{"formula": "BiCuO2(010) surface", "sg": "C2/m", "case": "7.2-Å-thick slab", "xc": "HISS", "computed energy gap [eV]": 3.11}
{"formula": "Au3Sb2", "sg": "P-3m1", "case": "(11-20) surface, 9.9 Å film", "xc": "r²SCAN", "computed energy gap [eV]": 0.00}
{"formula": "Al3Si2Y2(001) surface", "sg": "C2/m", "case": "12.9-Å-thick slab", "xc": "HSE", "computed energy gap [eV]": 0.00}
{"formula": "wurtzite BAs", "sg": "P63mc", "xc": "MS1", "computed energy gap [eV]": 1.57, "experiment": "BAs (zincblende, F-43m): band gap = 1.82 eV"}
{"formula": "O2PtRh", "sg": "R-3m", "xc": "HSE", "computed energy gap [eV]": 0.00}
{"formula": "AlGe2V8", "sg": "C2/m", "xc": "r²SCAN", "computed energy gap [eV]": 0.00}
{"formula": "Hf3Mo2Pd", "sg": "Cmmm", "case": "(010) surface, 13.7 Å film", "xc": "HSE", "computed energy gap [eV]": 0.00}
{"formula": "Na2Se4SiZn(100) surface", "sg": "I-4", "case": "6.7-Å-thick slab", "xc": "HISS", "computed energy gap [eV]": 3.55}
{"formula": "Zr3NbN4", "sg": "R-3m", "case": "(11-20) surface, 4.8 Å film", "xc": "HSE", "computed energy gap [eV]": 0.00}
{"formula": "Co2Fe2NiPt", "sg": "P-3m1", "xc": "GGA-PBEsol", "computed energy gap [eV]": 0.00}
{"formula": "Al4GaInP2Sb4", "sg": "Cm", "xc": "GW (G₀W₀@HSE06)", "computed energy gap [eV]": 1.59}
{"formula": "N5Sc4Ta", "sg": "Immm", "xc": "vdW-DF2", "computed energy gap [eV]": 0.00}
{"formula": "Ag2In", "case": "film, in (101) orientation,, roughly 8 Å in thickness, a {610} face of the cubic parent, outermost indium substituted with tin", "xc": "HISS", "computed energy gap [eV]": 0.00}
{"formula": "α-Na2O4U(100) surface", "case": "8.5-Å-thick slab", "xc": "GGA-PBEsol", "computed energy gap [eV]": 1.63}
{"formula": "Ti4In3", "case": "(0001) film, about 12 Å thick ({0001} on the underlying hexagonal axes), with Mg for the outermost In", "xc": "HSE", "computed energy gap [eV]": 0.00}
{"formula": "AuCd-type MoPt(110) surface", "case": "8.1-Å-thick slab", "xc": "rMS-RPBEl", "computed energy gap [eV]": 0.00}
{"formula": "IrZn8(100) surface", "sg": "I4/mmm", "case": "4.1-Å-thick slab", "xc": "HSE", "computed energy gap [eV]": 0.00}
{"formula": "Al2Mg2Se3Te2", "sg": "P-3m1", "case": "isolated sheet, number of layers: 2", "xc": "HSE06+D3", "computed energy gap [eV]": 2.67}
{"formula": "LaPRh2Si", "sg": "I4mm", "xc": "r²SCAN", "computed energy gap [eV]": 0.00}
{"formula": "B2Mo2V(101) surface", "sg": "P4/mbm", "case": "5.5-Å-thick slab", "xc": "HSE", "computed energy gap [eV]": 0.00}
{"formula": "Ba7CaSr4(10-10) surface", "sg": "P-3m1", "case": "17.5-Å-thick slab", "xc": "r²SCAN", "computed energy gap [eV]": 0.00}
{"formula": "Hf2S4TaTe2", "sg": "Cm", "xc": "HISS", "computed energy gap [eV]": 0.00}
{"formula": "tetragonal C2Y(001) surface", "case": "9.2-Å-thick slab", "xc": "HSE", "computed energy gap [eV]": 0.00, "experiment": "bulk C2Y (I4/mmm): band gap = 0 eV (a metal, no gap)"}
{"formula": "BaGaGePtSn", "sg": "Aem2", "xc": "HSE", "computed energy gap [eV]": 0.00}
{"formula": "TiCoGa2", "sg": "Cmcm", "case": "(001) surface, 6.2 Å film", "xc": "GGA-PBEsol", "computed energy gap [eV]": 0.00}
{"formula": "AsS2", "sg": "C2", "xc": "rVV10", "computed energy gap [eV]": 1.44}
{"formula": "BaAsF", "sg": "Cmcm", "xc": "HSE", "computed energy gap [eV]": 0.00}
{"formula": "I3K2Rb(10-10) surface", "sg": "P-3m1", "case": "13.1-Å-thick slab", "xc": "HSE03", "computed energy gap [eV]": 3.32}
{"formula": "Ge2Si3", "sg": "C2/c", "xc": "N12-SX", "computed energy gap [eV]": 1.23}
{"formula": "Mg2HgZnS4", "sg": "I-42m", "case": "(100) surface, 14.2 Å film", "xc": "OFR2", "computed energy gap [eV]": 2.02}
{"formula": "AlLaZn", "sg": "Imm2", "xc": "r²SCAN+D4", "computed energy gap [eV]": 0.00}
{"formula": "YRe4Si2", "sg": "P42/mnm", "case": "(001) surface, 8.2 Å film", "xc": "HSE12s", "computed energy gap [eV]": 0.00}